{"formula": "Sn2Mg3As2O2", "sg": "I4/mmm", "xc": "MACE-MPA-0 (machine-learned potential)", "formation energy [eV per atom]": -0.95}
{"formula": "ordered W0.75Mo0.25Ge0.25Si1.75", "sg": "Cm", "xc": "SevenNet-l3i5 (machine-learned potential)", "formation energy [eV per atom]": -0.34}
{"formula": "SnZnO2", "sg": "C2/m", "xc": "SevenNet-l3i5 (machine-learned potential)", "remark": "doubtful: it includes the strain energy of another functional's geometry", "formation energy [eV per atom]": -1.13}
{"formula": "ordered Hf0.25Zr0.25Ti0.5N", "sg": "Cccm", "xc": "LAK", "remark": "doubtful: it includes the strain energy of another functional's geometry", "formation energy [eV per atom]": -1.79}
{"formula": "BiTaO4 (bismuth tantalate)", "sg": "I41/amd", "xc": "DFT (PBEsol)", "formation energy [eV per atom]": -2.09}
{"formula": "HfFe5Sn2Ge2 (hafnium iron tin germanide)", "sg": "Cm", "xc": "DFT (PBE)", "formation energy [eV per atom]": -0.03}
{"formula": "baddeleyite-type titania", "xc": "DFT (PBE)", "remark": "doubtful: it includes the strain energy of another functional's geometry", "formation energy [eV per atom]": -2.98, "measured": "TiO2 (phase not stated): formation enthalpy -944 kJ/mol (298 K)"}
{"formula": "TiSi3C4", "sg": "P3m1", "xc": "DFT-LDA", "formation energy [eV per atom]": -0.16}
{"formula": "ScInO3 (scandium indium oxide)", "sg": "Cc", "xc": "DFT (PBEsol)", "formation energy [eV per atom]": -2.56}
{"formula": "ordered Ta0.8Nb0.2N", "sg": "P-6m2", "xc": "DFT (PBEsol)", "formation energy [eV per atom]": -1.36}
{"formula": "ordered Mg0.5Cd0.5S", "sg": "P4/mmm", "xc": "r2SCAN meta-GGA", "formation energy [eV per atom]": -1.17}
{"formula": "Ca2FeNbO6 (calcium iron niobium oxide)", "sg": "P4/mmm", "xc": "DFT (PBE)", "remark": "doubtful: it includes the strain energy of another functional's geometry", "formation energy [eV per atom]": -2.47}
{"formula": "cubic CaMoO3", "xc": "DFT (PBEsol)", "formation energy [eV per atom]": -2.40, "measured": "CaMoO3 (Pnma): formation enthalpy -1238 kJ/mol"}
{"formula": "PbMnPAs", "sg": "P3m1", "xc": "DFT (PBEsol)", "formation energy [eV per atom]": 0.16}
{"formula": "CuSbCl4", "sg": "C2/m", "xc": "DFT (PBE)", "remark": "doubtful: it includes the strain energy of another functional's geometry", "formation energy [eV per atom]": -0.63}
{"formula": "YNiSi (yttrium nickel silicide)", "sg": "Pnma", "xc": "DFT (PBE)", "formation energy [eV per atom]": -0.83}
{"formula": "C15 ZrCo2", "case": "ferromagnetic configuration", "xc": "rSCAN", "remark": "doubtful: it includes the strain energy of another functional's geometry", "formation energy [eV per atom]": -0.24, "measured": "ZrCo2 (Fd-3m): formation enthalpy -107 kJ/mol (298 K, direct synthesis calorimetry)"}
{"formula": "ordered GeS0.5Se0.5", "sg": "R-3m", "xc": "DFT (PBE)", "formation energy [eV per atom]": -0.22}
{"formula": "Cd3S2Se", "sg": "Cm", "xc": "r2SCAN meta-GGA", "formation energy [eV per atom]": -0.78}
{"formula": "Mn2SbBr", "sg": "R3m", "xc": "MACE-MPA-0 (machine-learned potential)", "remark": "doubtful: it includes the strain energy of another functional's geometry", "formation energy [eV per atom]": 0.10}
{"formula": "B2 AuMg", "xc": "PET-MAD-S 1.6 (machine-learned potential)", "formation energy [eV per atom]": -0.60}
{"formula": "intermetallic Mn2FePtNi4", "sg": "Pmm2", "xc": "DFT-LDA", "remark": "doubtful: it includes the strain energy of another functional's geometry", "formation energy [eV per atom]": -0.02}
{"formula": "BiSbSe2Te", "sg": "R3m", "xc": "PBE+D3(BJ)", "formation energy [eV per atom]": -0.25}
{"formula": "ordered AlAs0.5Sb0.5", "sg": "P3m1", "xc": "DFT (PBEsol)", "formation energy [eV per atom]": -0.24}
{"formula": "GeSb2S4", "sg": "R-3m", "xc": "DFT-LDA", "formation energy [eV per atom]": -0.15}
{"formula": "TiWO5 (titanium tungsten oxide)", "sg": "I4mm", "xc": "vdW-DF", "formation energy [eV per atom]": -2.58}
{"formula": "Cs2TaNbO6", "sg": "P4/mmm", "xc": "MACE-MPA-0+D3(BJ) (machine-learned potential)", "formation energy [eV per atom]": -2.51}
{"formula": "InGa5P3As3", "sg": "P3m1", "xc": "DFT (PBE)", "formation energy [eV per atom]": -0.34}
{"formula": "Ag6MgO4 (silver magnesium oxide)", "sg": "P63mc", "xc": "DFT (PBEsol)", "remark": "doubtful: it includes the strain energy of another functional's geometry", "formation energy [eV per atom]": -0.36}
{"formula": "ordered In0.5Ga0.5Te", "case": "nanosheet", "xc": "PBE+D3(BJ)", "remark": "doubtful: it includes the strain energy of another functional's geometry", "formation energy [eV per atom]": -0.19}
{"formula": "LiAgO (lithium silver oxide)", "sg": "R3m", "xc": "DFT (PBE)", "formation energy [eV per atom]": -0.81}
{"formula": "intermetallic PtFe5", "sg": "P4/mmm", "xc": "PET-OMat-S (machine-learned potential)", "formation energy [eV per atom]": -0.05}